GFN1-xTB (tight binding) predicts that NbW3S4Se4 [No. 156] has a volume of 17.7 Å³ per atom.

MACE-MPA-0 (machine-learned potential) predicts that PbSnHfTiO6 [No. 216] has a volume of 13.3 Å³ per atom.

DFT (PBEsol) gives Cu2ZnO4 [No. 141] (ε_biax = -1% in the (100) plane) a volume of 10.7 Å³ per atom.

PET-MAD-S 1.6 (machine-learned potential) gives InGa2AlAs4 [No. 6] (uniaxial strain ∥ [010]: +2.4%) a volume of 24.4 Å³ per atom.

DFT (PBEsol) predicts that YScSi2O7 [No. 12] (C2 ordered phase, 67% dissimilar pairs) has a volume of 12.1 Å³ per atom.

r2SCAN meta-GGA gives BaSrHfNbO6 [No. 216] a volume of 13.9 Å³ per atom.

DFT (PBE) gives Ca2Zr2SSe5 [Amm2] a volume of 28.7 Å³ per atom.

SevenNet-l3i5 (machine-learned potential) gives SnSi3O8 [No. 65] (Cmmm ordering) a volume of 9.1 Å³ per atom.

non-SCC DFTB (tight binding) gives rocksalt silicon carbide [No. 225] a volume of 11.4 Å³ per atom. In experiments on SiC (R3m), the volume is 10.33 Å³/atom (diffraction).

SevenNet-l3i5 (machine-learned potential) gives Ba2TiPbO6 [No. 123] a volume of 14.8 Å³ per atom.

SevenNet-0 (machine-learned potential) gives La3YO6 [No. 6] (ε_biax = -1% in the (001) plane) a volume of 15.9 Å³ per atom.

SevenNet-l3i5 (machine-learned potential) predicts that PbSi5C5Sn [No. 156] has a volume of 13.7 Å³ per atom.

DFT (PBEsol) predicts that InAlO3 [No. 161] (ε_biax = +1.5% in the (11-20) plane) has a volume of 10.5 Å³ per atom.

MACE-MPA-0 (machine-learned potential) gives Hf3NbO8 [P2/m] a volume of 12.7 Å³ per atom.

DFT (PBEsol) predicts that CdSb2 [No. 33] has a volume of 35.0 Å³ per atom.

DFT (PBEsol) gives BaCaF4 [No. 166] (ε_biax = -0.75% in the (11-20) plane) a volume of 16.3 Å³ per atom.

r2SCAN meta-GGA predicts that SnGe [P63mc] (+1.6% uniaxial strain along [11-20]) has a volume of 29.0 Å³ per atom.

r2SCAN+D4 predicts that HInO2 [Pmn21] (-1.2% biaxial strain in the (001) plane) has a volume of 9.8 Å³ per atom. In the lab, unstrained HInO2 (Pmn21) shows a volume of 9.80 Å³/atom (diffraction).

WC gives PtCuSn2 [No. 164] (ε_biax = +1% in the (0001) plane) a volume of 19.8 Å³ per atom.

MACE-MPA-0 (machine-learned potential) gives gold monobromide (AuBr) [No. 225] a volume of 24.8 Å³ per atom. As measured, AuBr (I41/amd) has a volume of 27.85 Å³/atom (diffraction).

PET-MAD-S 1.6 (machine-learned potential) predicts that Hf4CN3 [Cmmm] (+1.5% uniaxial strain along [100]) has a volume of 12.0 Å³ per atom.

DFT (PBEsol) gives full-Heusler MnPd2Ge (ε_biax = +1.5% in the (001) plane) a volume of 14.4 Å³ per atom.

DFT (PBEsol) predicts that BeHg2Zn [No. 4] (uniaxial strain ∥ [001]: -0.5%) has a volume of 17.7 Å³ per atom.

rigid-ion Morse (force field) gives zinc metastannate (ZnSnO3) [No. 12] a volume of 12.1 Å³ per atom.

PET-OMAD-S (machine-learned potential) predicts that indium bismuthide (InBi) [No. 59] (ε_biax = -1% in the (001) plane) has a volume of 28.6 Å³ per atom. In experiments on unstrained InBi (P4/nmm), the volume is 29.88 Å³/atom (diffraction).

PET-OMAD-S (machine-learned potential) predicts that W2MoSi6 [No. 21] (ε_biax = -1% in the (010) plane) has a volume of 13.1 Å³ per atom.

r2SCAN meta-GGA gives Mg4TeSeS2 [No. 8] a volume of 25.9 Å³ per atom.

PET-OMAD-S (machine-learned potential) gives Al2AsSb [No. 160] (ε_biax = -1% in the (11-20) plane) a volume of 25.6 Å³ per atom.

PET-MAD-S 1.6 (machine-learned potential) predicts that TiW2NbSi4 [No. 25] has a volume of 14.9 Å³ per atom.

DFT (PBE) gives CSi11 [No. 156] a volume of 18.8 Å³ per atom.

PBE+rVV10L gives WMoSe2Te2 [No. 187] a volume of 23.1 Å³ per atom.

vdW-DF-cx gives Ni2CuSn [Pmm2] a volume of 13.1 Å³ per atom. In the lab, Ni2CuSn (Fm-3m) shows a volume of 13.05 Å³/atom (diffraction).